{"compound": "AsNO", "space_group": "I212121", "method": "PET-OMat-S (machine-learned potential)", "average lattice thermal conductivity at 300 K [W/(m·K)]": 24.19, "directionally averaged lattice thermal conductivity at 300 K without isotope scattering [W/(m·K)]": 24.21}
{"compound": "tetragonal Ga₂AlBN₄", "space_group": "P-42m", "system": "(001)-plane biaxial strain: +0.75%", "method": "PET-OMAD-S (machine-learned potential)", "average lattice thermal conductivity at 300 K [W/(m·K)]": 73.99, "lattice thermal conductivity perpendicular to the c axis at 300 K [W/(m·K)]": 80.30, "lattice contribution to the c-axis thermal conductivity at 300 K [W/(m·K)]": 61.38, "directionally averaged lattice thermal conductivity at 300 K without isotope scattering [W/(m·K)]": 80.01}
{"compound": "wurtzite beryllium oxide", "system": "P = 6 GPa", "method": "PET-OMat-S+D3(BJ) (machine-learned potential)", "average lattice thermal conductivity at 300 K [W/(m·K)]": 414.2, "lattice thermal conductivity perpendicular to the c axis at 300 K [W/(m·K)]": 416.4, "lattice contribution to the c-axis thermal conductivity at 300 K [W/(m·K)]": 409.7, "directionally averaged lattice thermal conductivity at 300 K without isotope scattering [W/(m·K)]": 421.8, "experiment": "BeO (P63mc) at ambient pressure: thermal conductivity 209 W/(m K) (311 K), thermal conductivity 270 W/(m K) (substrate ceramic); BeO (bromellite, P63mc) at ambient pressure: thermal conductivity 370 W/(m K) (in the basal plane)"}
{"compound": "cubic distrontium germanide", "space_group": "Fm-3m", "method": "PET-OMat-S (machine-learned potential)", "average lattice thermal conductivity at 300 K [W/(m·K)]": 3.492, "directionally averaged lattice thermal conductivity at 300 K without isotope scattering [W/(m·K)]": 3.526}
{"compound": "trigonal Sn₂GeSTe₂", "space_group": "P3m1", "system": "P = 4 GPa", "method": "PET-MAD-S 1.6 (machine-learned potential)", "average lattice thermal conductivity at 300 K [W/(m·K)]": 1.410, "lattice thermal conductivity perpendicular to the c axis at 300 K [W/(m·K)]": 1.380, "lattice contribution to the c-axis thermal conductivity at 300 K [W/(m·K)]": 1.470, "directionally averaged lattice thermal conductivity at 300 K without isotope scattering [W/(m·K)]": 1.413}
{"compound": "orthorhombic germanium dioxide", "space_group": "Fddd", "method": "PBEsol", "average lattice thermal conductivity at 300 K [W/(m·K)]": 31.17, "lattice thermal conductivity perpendicular to the c axis at 300 K [W/(m·K)]": 32.04, "lattice contribution to the c-axis thermal conductivity at 300 K [W/(m·K)]": 29.43, "directionally averaged lattice thermal conductivity at 300 K without isotope scattering [W/(m·K)]": 32.12, "experiment": "GeO2 (P42/mnm): thermal conductivity 52.9 W/(m K) (film, 1100 nm, along c, 300 K, time-domain thermoreflectance)"}
{"compound": "2H-zinc selenide", "method": "PET-MAD-S 1.6+D3(BJ) (machine-learned potential)", "average lattice thermal conductivity at 300 K [W/(m·K)]": 20.73, "lattice thermal conductivity perpendicular to the c axis at 300 K [W/(m·K)]": 20.71, "lattice contribution to the c-axis thermal conductivity at 300 K [W/(m·K)]": 20.78, "directionally averaged lattice thermal conductivity at 300 K without isotope scattering [W/(m·K)]": 21.91, "experiment": "ZnSe (F-43m): thermal conductivity 0.19 W/(cm K) (300 K, lattice part), thermal conductivity 0.19 W/(cm K), or 19 W/(m K) (298 K); ZnSe (sphalerite, F-43m): thermal conductivity 19 W/(m K)"}
{"compound": "orthorhombic scandium indium nitride Sc₂InN₃", "space_group": "Immm", "method": "PET-MAD-S 1.6 (machine-learned potential)", "average lattice thermal conductivity at 300 K [W/(m·K)]": 15.18, "directionally averaged lattice thermal conductivity at 300 K without isotope scattering [W/(m·K)]": 15.20}
{"compound": "rhombohedral magnesium cyanamide", "space_group": "R-3m", "system": "+2% [0001] uniaxial strain", "method": "PBEsol", "remark": "doubtful", "average lattice thermal conductivity at 300 K [W/(m·K)]": 24.27, "lattice contribution to the c-axis thermal conductivity at 300 K [W/(m·K)]": 29.40, "directionally averaged lattice thermal conductivity at 300 K without isotope scattering [W/(m·K)]": 25.13}
{"compound": "orthorhombic LaSeCl", "space_group": "Pnma", "method": "PET-MAD-S 1.6+D3(BJ) (machine-learned potential)", "average lattice thermal conductivity at 300 K [W/(m·K)]": 2.318, "directionally averaged lattice thermal conductivity at 300 K without isotope scattering [W/(m·K)]": 2.340}
{"compound": "tetragonal calcium cadmium fluoride CaCdF₄", "space_group": "P4/mmm", "system": "1/1 SL", "method": "PET-MAD-S 1.6 (machine-learned potential)", "average lattice thermal conductivity at 300 K [W/(m·K)]": 4.010, "lattice thermal conductivity perpendicular to the c axis at 300 K [W/(m·K)]": 4.063, "lattice contribution to the c-axis thermal conductivity at 300 K [W/(m·K)]": 3.904, "directionally averaged lattice thermal conductivity at 300 K without isotope scattering [W/(m·K)]": 4.022}
{"compound": "CuAu-ordered InGaSb₂", "system": "1/1 SL", "method": "r2SCAN", "average lattice thermal conductivity at 300 K [W/(m·K)]": 15.62, "lattice thermal conductivity perpendicular to the c axis at 300 K [W/(m·K)]": 16.12, "lattice contribution to the c-axis thermal conductivity at 300 K [W/(m·K)]": 14.62, "directionally averaged lattice thermal conductivity at 300 K without isotope scattering [W/(m·K)]": 15.79, "experiment": "Ga0.5In0.5Sb (alloy, F-43m): thermal conductivity 0.053 W/(cm K) (polycrystal, 300 K)"}
{"compound": "rhombohedral strontium magnesium oxide SrMgO₂", "space_group": "R-3m", "method": "PBEsol", "remark": "doubtful", "average lattice thermal conductivity at 300 K [W/(m·K)]": 4.817, "lattice thermal conductivity perpendicular to the c axis at 300 K [W/(m·K)]": 4.133, "lattice contribution to the c-axis thermal conductivity at 300 K [W/(m·K)]": 6.184, "directionally averaged lattice thermal conductivity at 300 K without isotope scattering [W/(m·K)]": 4.834}
{"compound": "half-Heusler LuNiSb", "space_group": "F-43m", "method": "r2SCAN", "average lattice thermal conductivity at 300 K [W/(m·K)]": 11.19, "directionally averaged lattice thermal conductivity at 300 K without isotope scattering [W/(m·K)]": 11.44, "experiment": "thermal conductivity 5.9 W/(m K) (polycrystal, 300 K, less the electrons' part, laser flash)"}
{"compound": "trigonal InGa₃Sb₃As", "space_group": "P3m1", "method": "PET-OMat-S (machine-learned potential)", "average lattice thermal conductivity at 300 K [W/(m·K)]": 5.534, "lattice thermal conductivity perpendicular to the c axis at 300 K [W/(m·K)]": 6.227, "lattice contribution to the c-axis thermal conductivity at 300 K [W/(m·K)]": 4.149, "directionally averaged lattice thermal conductivity at 300 K without isotope scattering [W/(m·K)]": 5.581}
{"compound": "rhombohedral Zn₂SSe", "space_group": "R3m", "method": "r2SCAN", "average lattice thermal conductivity at 300 K [W/(m·K)]": 16.45, "lattice thermal conductivity perpendicular to the c axis at 300 K [W/(m·K)]": 16.73, "lattice contribution to the c-axis thermal conductivity at 300 K [W/(m·K)]": 15.89, "directionally averaged lattice thermal conductivity at 300 K without isotope scattering [W/(m·K)]": 17.30}